First-principles data

Q: What does PBE give for orthorhombic WVC2 (Pmm2) (+1% biaxial strain parallel to (001))?
A: The near-Fermi-level density of states (DOS, window half-width ≈ 0.2 eV) is 0.734 states/eV per atom and the mean Fermi velocity ⟨v_F⟩ is 3.020 10⁵ m/s.

Q: What does PBE+D3(BJ) give for trigonal SnPt2Se6 (P-3m1) (+2% [0001] uniaxial strain)?
A: The mean strain normal to the load axis is -0.298 %.

Task: estimate the rVV10 result for a sheet of SnIn2Se2Te2.
Answer: near-Fermi-level density of states (DOS, window half-width ≈ 0.2 eV) 0.327 states/eV per atom

Q: What does PBEsol give for Mg4As2Se (P4/mmm)?
A: The unit-cell parameter a is 5.438 Å, the length of lattice vector c is 5.348 Å, the calculated density is 3.423 g/cm³ and the mean NN distance is 2.681 Å.

Task: estimate the HSE06@PBE result for orthorhombic Al2B2N3P (Pmm2) (at p = 2 GPa).
Answer: computed band gap 2.18 eV

Task: estimate the r2SCAN result for monoclinic HgZn5Te6 (Cm).
Answer: mean atomic volume 29.6 A^3/atom

Task: estimate the PBE result for orthorhombic Ta2O5 (Cmmm) (relaxed from Cmmm).
Answer: mean atomic volume 14.2 A^3/atom
When Ta2O5 (Pmmm) is measured, the volume is 12.73 Å³/atom (diffraction).

Q: What does PBE+D3(BJ) give for rhombohedral MoSeTe (R3m)?
A: The effective mass of electrons is 0.54 m₀.

Task: estimate the LDA result for orthorhombic InBr (Cmcm) (fixed InI cell) (remark: without LO-TO splitting).
Answer: highest-frequency Γ mode without LO–TO splitting 95 1/cm

Q: What does PBE give for rhombohedral InGaSe3 (R-3) (remark: without LO-TO splitting)?
A: The highest-frequency Γ mode without LO–TO splitting is 200 1/cm.

Task: estimate the PBEsol result for cubic perovskite SrNbO3 (Pm-3m) (+1.6% uniaxial strain along [111]) (remark: doubtful).
Answer: near-Fermi-level density of states (DOS, window half-width ≈ 0.2 eV) 0.238 states/eV per atom

Q: What does r2SCAN give for tetragonal MnFeNi2 (P4/mmm)?
A: The magnetization M is 0.00 μB/atom.